{"compound": "Al₂Zr₆P", "space_group": "P6̄2m, no. 189", "method": "optB88-vdW", "density of states within about 0.4 eV of the Fermi level [states/eV per atom]": 1.027}
{"compound": "Sc₂Te₃(112̄0) slab", "space_group": "R3̄, no. 148", "system": "10.6 Å thin film", "method": "hybrid DFT (HSE06)", "electron affinity [eV]": 4.67}
{"compound": "La2CoPtO6", "space_group": "P21/c", "method": "optB88-vdW", "largest spin moment on one atom [μB]": 2.382, "lab value": "ordered moment 2.8 μB (monoclinic double perovskite, for Co, 12 K, neutron powder diffraction)"}
{"compound": "MnAgSe₂(112̄0) slab", "space_group": "P3̄m1, no. 164", "system": "7.5 Å thin film", "method": "HSE12", "net moment [μB/atom]": 1.00}
{"compound": "layered perovskite Sr2RuO4", "space_group": "I4/mmm", "system": "Cl substituting for O (next to 1 Ru), 1 in 20", "method": "DFT (r2SCAN)", "lattice constant a [Å]": 3.887, "lattice constant c [Å]": 12.96, "mean distance from the doped site to its nearest neighbour [Å]": 2.434, "change in volume per atom [%]": 3.161}
{"compound": "GeAs2", "system": "neutral Ge vacancy (site 2 of 2) in a sheet, 48-atom cell", "method": "WC", "ionization energy [eV]": 5.19}
{"compound": "IrLaGe₂Si(100) slab", "space_group": "I4mm, no. 107", "system": "4.4 Å thin film", "method": "hybrid DFT (HSE06)", "work function [eV]": 4.22}
{"compound": "spinel Ni₂GeO₄", "system": "Hf_Ni, site fraction 1/8", "method": "PBEsol+DMFT", "largest lasting moment of a d shell in the paramagnet [μB]": 1.900, "largest instantaneous moment of a d shell [μB]": 1.935}
{"compound": "AuCuCs₂I₆", "space_group": "I4/mmm, no. 139", "method": "hybrid DFT (HSE06)", "theoretical widest gap near the Fermi level [eV]": 1.666, "theoretical gap between filled and empty levels [eV]": 1.284}
{"compound": "Zr₈N₂O", "space_group": "C2/m, no. 12", "system": "neutral Vac_Zr (3-fold site), 33-atom simulation cell", "method": "hybrid DFT (HSE06)", "density of states within about 0.4 eV of the Fermi level [states/eV per atom]": 0.503}
{"compound": "Bi₂Ba₅O₂(001) slab", "space_group": "C2/m, no. 12", "system": "15.5 Å thin film", "method": "r2SCAN+D3(BJ)-ATM", "electron affinity [eV]": 1.63}
{"compound": "Au₂ZrMg₃(110) slab", "space_group": "Pmc2₁, no. 26", "system": "12.1 Å thin film", "method": "mBEEF", "density of states within about 0.2 eV of the Fermi level [states/eV per atom]": 0.522}